Calculations on Bi2 O6 W1 (Aea2, orthorhombic) with DD-PBE0+SOC yield a calculated smallest direct gap of 3.478 eV.
With hybrid DFT (HSE06), we obtain for 2H-ScCuO2 (P63/mmc) (+3.38% shear strain between [0001] and [11-20]) a calculated smallest direct gap of 3.774 eV. In the lab, unstrained ScCuO2 (3-layer polytype, R-3m) shows an optical gap of 3.88 eV (powder, UV-vis absorption spectra).